First-principles data

Calculations on Zn₂ThSe₄ (space group Cccm, orthorhombic) with r2SCAN+rVV10 yield a density of 6.80 g/cm³, an energy relative to competing phases of 93 meV/atom and an E_coh per atom of 4.19 eV per atom. Calculations on filled skutterudite CeFe4P12 (space group Im-3) (compare: mixture) with PBEsol against the same mixture yield a PBEsol energy relative to the mixture of competing phases of -101 meV/atom. With r2SCAN, we obtain for KSrNbO₄ (space group P-1, triclinic) a density of 3.84 g/cm³, an energy relative to competing phases of 25 meV/atom and an E_coh per atom of 5.80 eV per atom. With an optimally tuned hybrid (PBE-based), we obtain for barium lutetium tantalate (Ba₂LuTaO₆) (space group Fm-3m, cubic) a tuned short-range Fock exchange fraction α of 25.1 % and a position variance ⟨r²⟩ − ⟨r⟩² of the tuning Wannier function of 1.45 Å². Calculations on Na₂La₂ZnO₅ (space group P3m1, trigonal) with HSE06 yield a computed minimum direct energy gap of 3.56 eV, a density of 5.06 g/cm³ and an energy relative to competing phases of 103 meV/atom. With PBE, we obtain for V₄SiSb₂ (space group I4/mcm, tetragonal) a density of 6.92 g/cm³, an energy relative to competing phases of 16 meV/atom, an E_coh per atom of 4.80 eV per atom and a density of states at the Fermi level of 0.99 per eV per atom. Calculations on SrMn₂O₄ (space group P2₁/m, monoclinic) with r2SCAN+U+rVV10 yield a cell volume per atom of 12.7 Å³ per atom. With r2SCAN+D3, we obtain for KAgBi₂S₄ (space group Cmc2₁, orthorhombic) a formation energy of -0.62 eV per atom. With PBE, we obtain for CaYB8 (space group Cmmm) a density of 3.48 g/cm³, an energy relative to competing phases of 2 meV/atom, an E_coh per atom of 6.10 eV per atom and a density of states at the Fermi level of 0.14 per eV per atom. Calculations on Li₂AgBi (space group F-43m, cubic) with r2SCAN yield a density of 7.01 g/cm³, an energy relative to competing phases of 31 meV/atom, an E_coh per atom of 2.47 eV per atom and a density of states at the Fermi level of 0.01 per eV per atom. Calculations on Eu₂CdBi₂ (space group Cmc2₁, orthorhombic) with HSE06 yield a computed band gap Eg of 0.00 eV. Calculations on anti-Th3P4-type Gd₄Sb₃ with r2SCAN yield a formation energy of -1.23 eV per atom. In the lab, it shows a formation enthalpy of -811.8 kJ/mol, or -1.202 eV/atom (powder, 300 K, calorimetry). Calculations on manganese bromide (MnBr₂) (space group P-1, triclinic) with r2SCAN+rVV10 yield a density of 4.60 g/cm³, an energy relative to competing phases of 20 meV/atom and an E_coh per atom of 3.34 eV per atom. In the lab, MnBr2 (CdI2 type, P-3m1) shows a density of 4.385 g/cm³ (298 K, pycnometry in toluene). In the lab, MnBr2 (P-3m1) shows a cohesive energy of 3.09 eV per atom (heats of formation). With r2SCAN+U, we obtain for LiMn2O4 (space group I41/amd) a largest site-resolved magnetic moment of 3.02 μB, a saturation magnetisation μ_0M_s of 0.00 T, an absolute value of the spin polarization at EF of 0.0 % and an energy gain of the FM state over the most stable alternative spin configuration of -23 meV per magnetic atom. With r2SCAN+U, we obtain for Al2Mo3O12 (space group R-3c) a formation energy of -2.36 eV per atom. With r2SCAN, we obtain for TaBeB (space group P-6m2, hexagonal) a computed band gap Eg of 0.00 eV.